First-principles data

When ordered AlTe0.25Se0.25S0.5 in P3m1, #156 is calculated with PBE+D3(BJ), the formation energy is -0.64 eV/atom.
When Sn5Ge7 in P3, #143 is calculated with PET-OMAD-S (machine-learned potential), the formation energy is 0.05 eV/atom.
When ordered CsPbBr1.5I1.5 in Pmmm, #47 is calculated with PBEsol (remark: doubtful: it includes the strain energy of another functional's geometry), the formation energy is -1.26 eV/atom.
When ordered Sn0.5Ge0.5S in P4/mmm, #123 is calculated with PBEsol, the formation energy is -0.33 eV/atom.
When ordered Mg0.5Hg0.25Zn0.25Te in Cm, #8 is calculated with PBEsol, the formation energy is -0.53 eV/atom.
We ran LDA on CuSbCl4 in C2/m, #12 and found that its formation energy is -0.78 eV/atom.
We ran LDA on YNi3 in Pm-3m, #221 and found that its formation energy is -0.25 eV/atom.
When Ge3N4 in I-43d, #220 is calculated with PBE, the formation energy is 0.07 eV/atom. Measurements on Ge3N4 (phase not stated) find a formation enthalpy of -65.3 kJ/mol (298 K).
When BiSbSe4 in P-6m2 is calculated with PET-MAD-S 1.6 (machine-learned potential), the formation energy is -0.01 eV/atom.
We ran MACE-MPA-0+D3(BJ) (machine-learned potential) on ordered CsSnBr1.5I1.5 in Pmmm, #47 and found that its formation energy is -1.38 eV/atom.
We ran r2SCAN on ScZrIr4 in F-43m (remark: doubtful: it includes the strain energy of another functional's geometry) and found that its formation energy is -0.79 eV/atom.
When SnMoTe4 in P-3m1 is calculated with rev-vdW-DF2, the formation energy is 0.01 eV/atom.
We ran r²SCAN+rVV10 on ordered W0.75Mo0.25Ge0.25Si1.75 in Pmm2, #25 (remark: doubtful: it includes the strain energy of another functional's geometry) and found that its formation energy is -0.31 eV/atom.
When YTaO4 in P2_1, #4 is calculated with MS2 (remark: doubtful: it includes the strain energy of another functional's geometry), the formation energy is -3.36 eV/atom. In experiments on YTaO4 (M' monoclinic, P2/c), the formation enthalpy is -2067 kJ/mol, or -3.571 eV/atom (powder, 298 K, oxide melt solution calorimetry with literature oxide enthalpies).
We ran PBE on YNiAl in P-62m, #189 and found that its formation energy is -0.61 eV/atom.
When HgSTe4 in Pmmn, #59 is calculated with PBEsol (remark: doubtful), the formation energy is 0.12 eV/atom.
When ScInN2 in R-3m is calculated with r2SCAN (remark: doubtful: it includes the strain energy of another functional's geometry), the formation energy is -1.05 eV/atom.
We ran PBE on ordered Mg0.5Zn1.5PbS3 in P4/mmm, #123 and found that its formation energy is -0.51 eV/atom.
We ran r2SCAN on In4P3As in Pmm2 and found that its formation energy is -0.37 eV/atom.
When MnB2SnO6 in R-3 is calculated with PBE+U, the formation energy is -2.50 eV/atom.
We ran LDA on Sr2ZrRuO6 in P4/mmm, #123 (remark: not the ground state; doubtful: it includes the strain energy of another functional's geometry) and found that its formation energy is -2.97 eV/atom.
We ran LDA on Pd3Ni5Si8 in Cm, #8 and found that its formation energy is -0.56 eV/atom.
When NaAgSn in P6_3/mmc, #194 is calculated with TPSS (remark: doubtful: it includes the strain energy of another functional's geometry), the formation energy is -0.10 eV/atom.
When LiTlF4 in R-3m, #166 is calculated with r2SCAN (remark: doubtful: it includes the strain energy of another functional's geometry), the formation energy is -2.33 eV/atom.